CdTe (cadmium(II) telluride), (110) slab, thickness ≈ 9 Å, S substituted for the outermost Te
functional: DFT-LDA
ionization potential: 5.66 eV

monoclinic Ga3Al2AsSb4 (Cm, #8)
functional: r²SCAN
unit cell dimension a: 14.20 Å
unit-cell parameter b: 4.285 Å
c lattice constant: 10.49 Å
mass density: 4.936 g cm⁻³
mean nearest-neighbour distance: 2.585 Å
lattice parameter β (conventional cell): 119.6 °

trigonal Mo2S2SeTe (P3m1, #156), Br_Se, sublattice concentration 1/4
functional: DFT-LDA
remark: doubtful: it includes the strain energy of another functional's geometry
substitution energy: 0.93 eV

In2GaAlO6 (R3)
functional: TPSS
remark: doubtful: it includes the strain energy of another functional's geometry
mixing enthalpy with respect to R3 In3AlO6 and R3 Ga3AlO6: 5.527 meV atom⁻¹

orthorhombic Hf4CN3 (Cmmm, #65), Zr_Hf (next to 2 C and 4 N), 12.5% Zr substitution
functional: r²SCAN
unit cell dimension a: 6.442 Å
unit-cell parameter b: 9.107 Å
c lattice constant: 3.218 Å
average of the 6 shortest interatomic distances from the doping site: 2.301 Å
volume change per atom: 0.645 %

monoclinic Cd2Hg6SSeTe6 (Pm, #6)
functional: GGA-PBE
mean atomic volume: 34.7 A^3/atom

monoclinic Na3BiO4 (P2/c, #13), Ge_Bi, sublattice concentration 1/4
functional: r2SCAN+rVV10
calculated widest gap in the density of states around EF: 2.075 eV
calculated ε(lowest unoccupied) − ε(highest occupied): 0.994 eV
measured: undoped Na3BiO4 (monoclinic, P2/c): band gap 2.61 eV (powder)

Rb2FCl (P4/mbm)
functional: GGA-PBE
one-third of the trace of the high-frequency dielectric tensor: 2.305

TaTe4 (P4/mcc), (110) surface, 18.4 Å film
functional: CHGNet 0.3.0 (machine-learned potential)
surface formation energy: 0.01 J/m²

tetragonal CoAg2Cu (P4mm, #99), (110) slab, thickness t = 5.8 Å
functional: GGA-PBE
magnetic moment: 0.43 μB/atom

MgZn2In2O6 (R3m), N substituting for O (next to 1 In and 3 Zn), 5.56% N
functional: GGA-PBEsol
unit cell dimension a: 3.419 Å
c lattice constant: 41.49 Å
average of the 4 shortest interatomic distances from the doping site: 2.032 Å
volume change per atom: -0.414 %

hexagonal Ag3Cd (P63/mmc, #194), (0001) slab, thickness t = 4.8 Å
functional: RPBE
work function φ: 4.19 eV

monoclinic TiGe2O6 (C2, #5), (001) slab, thickness t = 5.9 Å
functional: GGA-PBE
ionization potential: 7.78 eV

Ga2AlAsSb2 (Imm2)
functional: GGA-PBE
calculated ε(lowest unoccupied) − ε(highest occupied): 0.041 eV

awaruite (Ni3Fe), (111) slab, thickness t = 6.0 Å
functional: DFT-LDA
remark: doubtful: it includes the strain energy of another functional's geometry
surface formation energy: 2.61 J/m²

hexagonal NbWAlC (P63mc, #186), neutral Al_W, 32-atom cell, μi = μi(pure element)
functional: PET-OMat-S (machine-learned potential)
defect formation enthalpy ΔHf: 0.69 eV